According to DFT (PBEsol), BaCaTi2O6 [Pm] (at 12 GPa) has a directionally averaged hole effective mass (harmonic mean) of 1.108 m_e.

According to AM05, CaHfNi2C2 [#115] (biaxially strained by -2% in the (001) plane) has a volume per atom of 14 Å³ per atom.

At the SevenNet-l3i5+D3(BJ) (machine-learned potential) level, In2PAs [#115] (ε = +2% along [001], all other strain components zero) shows a lowest zone-center optical phonon frequency (negative if imaginary) of 62.62 cm-1.

At the MACE-MPA-0 (machine-learned potential) level, zircon-type scandium arsenate shows an E_form of -2.4 eV atom⁻¹.

According to SevenNet-0 (machine-learned potential), TiSiO4 [I-4] has an E_form of -3.0 eV atom⁻¹.

According to DFT (r2SCAN), Li2Cu2NCl [Immm] (+1.5% biaxial strain in the (010) plane, other dimensions held) (remark: doubtful) has a directionally averaged hole effective mass (harmonic mean) of 1.531 m_e.

At the DFT (PBE) level, MgZnO2 [#160] (biaxially strained by +0.8% in the (0001) plane) (remark: without LO-TO splitting) shows a highest phonon wavenumber at q = 0 (without LO–TO splitting) of 522 cm-1.

In experiments on unstrained GeF2 (P212121), the volume is 16.73 Å³/atom (diffraction). At the DFT-LDA level, germanium difluoride [#62] (biaxially strained by -1.5% in the (010) plane) shows a volume per atom of 14 Å³ per atom.

At the DFT (PBE) level, Ga5PAs4 [I-4] (+0.75% biaxial strain in the (001) plane) shows an out-of-plane strain normal to (001) of -0.635 %.

At the DFT-LDA level, Ge4SSe7 [#5] shows a computed minimum vertical band gap of 1.631 eV.

According to SCAN, a sheet of antimony trisulfide (strained +0.5% along both in-plane axes) has a strain energy Es of 0.187 meV atom⁻¹ and an avg. in-plane σ2D (tension > 0) of 0.537 N/m.

At the MACE-MPA-0 (machine-learned potential) level, CsCl-type cobalt aluminide (uniaxial strain ε = -1% along [111]) shows a volume per atom of 12 Å³ per atom.